DFT results

crystal, space group, case, observed, functional, remark, highest phonon wavenumber at q = 0 (without LO–TO splitting) [1/cm]
Cu6InSb, P-6m2, -, -, PET-OMat-S (machine-learned potential), without LO-TO splitting, 217
TiPtHg, P4/nmm, strained +3.6% in shear between [100] and [001], -, GGA-PBEsol, without LO-TO splitting, 265
B₃AlP₃As, Amm2, at p = 3 GPa, -, MACE-MPA-0 (machine-learned potential), without LO-TO splitting, 553
Zn₃MoN₄, I-42m, -, -, HSE, without LO-TO splitting, 885
Mg₂BeS₃, Cc, -, -, HSE, without LO-TO splitting, 515
ordered Zn₀.₆Hg₀.₄Te, R3m, -, -, Stillinger-Weber (force field), without LO-TO splitting, 270
Mo₄AlC₂As, P-6m2, -, -, GGA-PBEsol, without LO-TO splitting, 615
ordered HgIn₀.₅Al₀.₅I₂, P1, -, -, r²SCAN, without LO-TO splitting, 337
Hf2WRu, P4/mmm, -, -, SevenNet-l3i5 (machine-learned potential), without LO-TO splitting, 159
La₂AgIn₃, P3m1, at p = 1.5 GPa, -, MACE-MPA-0 (machine-learned potential), without LO-TO splitting, 153
Y2S3, C2/m, on the lattice of Sc2S3, -, GGA-PBEsol, without LO-TO splitting, 396
ScRh₃B₂, P6/mmm, strained +4.5% in shear between [0001] and [1-100], -, GGA-PBEsol, without LO-TO splitting, 675
AlN, F-43m, -2% axial strain in the [110] direction, "AlN (F-43m): highest zone-centre phonon = 646 cm⁻¹ (film, infrared spectroscopic ellipsometry)", GGA-PBEsol, without LO-TO splitting, 669
CuGa3As2Se2, P-4m2, -, -, DFT-LDA, without LO-TO splitting, 279
CdZrIrNi, F-43m, -, -, DFT-LDA, without LO-TO splitting, 201
CaB2ZrO6, R-3c, -, -, HSE, without LO-TO splitting, 1265
ordered Ga₀.₄Al₀.₆P₀.₆As₀.₄, R3m, "(0001) biaxial strain, ε = -1%", -, GGA-PBEsol, without LO-TO splitting, 450
ZrFeRhGa, F-43m, at p = 12 GPa, -, PET-OMAD-S (machine-learned potential), without LO-TO splitting, 249
Sr₃Sc₂O₇, I4/mmm, constrained to the Ba₃Sc₂O₇ lattice, -, r²SCAN, without LO-TO splitting, 504
Ga₆P₂As₃Sb, P-4m2, constrained to the In₆P₂As₃Sb lattice, -, GFN1-xTB (tight binding), without LO-TO splitting, 258
VMo, Imma, -, -, GGA-PBEsol, without LO-TO splitting, 297
RhCu₂, P-3m1, -, -, vdW-DF-C09, without LO-TO splitting, 256
Zr3Ir2PdAl3, P-62m, -, -, SevenNet-l3i5 (machine-learned potential), without LO-TO splitting, 309
FeCoS₂, P-4m2, -, -, rVV10, without LO-TO splitting, 384